Computed values

1. Zn2Ag3Mg3 (Immm, #71): r2SCAN average volume per atom 17.1 Å3/atom
2. MoTiCN (P6_3mc, #186): r2SCAN+D3(BJ)-ATM density of electronic states g(E) within roughly 0.4 eV on either side of the Fermi level 0.401 states/eV per atom, spin polarization around the Fermi energy -7.08 %, maximum spin magnetic moment on a single atom 0.510 μB
3. CuO2Br (R-3m, #166), (11-20) slab, 6.3 Å film: PBEsol avg. NN distance rNN 1.917 Å, film thickness t from the outermost nuclear positions 4.815 Å, min. internuclear distance 1.857 Å
4. LaBS<sub>3</sub> (No. 12), substitutional Zn impurity at the B site, 1-in-8 replacement: mTASK theoretical largest gap near EF 3.071 eV, theoretical E_LUMO − E_HOMO 0.000 eV; vs experiment: undoped LaBS3 (Pna21): band gap = 2.9 eV (powder, diffuse reflectance)
5. MnMgP (P4/nmm, #129): HSEsol theoretical E_gap 0.00 eV
6. CuAu5Ca6 (Cmmm, #65), neutral Cu self-interstitial (Cu(i)), 36-atom cell, from the pure elements: PBEsol formation enthalpy 1.08 eV
7. BiYO3 (R-3, #148), (10-11) slab, 9.8 Å film: MACE-MPA-0 (machine-learned potential) surface energy per unit area 0.72 J m-2
8. GeI2 (R-3m, #166), 2D sheet, 3 layers: rVV10 electron affinity (EA) 4.04 eV
9. InAsO4 (Cmcm), Pb substituting for In, 1 in 8: r2SCAN a 5.611 Å, b lattice parameter 8.237 Å, c 6.935 Å, average distance from the dopant site to its 6 nearest neighbors 2.333 Å, volume change per atom 1.954 %
10. 4Hb-TaS2 (P6_3/mmc, #194), I substituting for S (I(S)) (site 1 of 2), 1 in 24: r2SCAN+D3(BJ) substitution energy 1.11 eV
11. Lu2ScLaS6 (Pmn2_1, #31): PBEsol average volume per atom 22.0 Å3/atom
12. Cu3Bi2YO6 (C2/m, #12): PBEsol (remark: doubtful: the cell and its end members may not have kept one structure) energy relative to the composition-weighted average of YCuO2 and BiCuO2 in their R-3m forms -10.42 meV/atom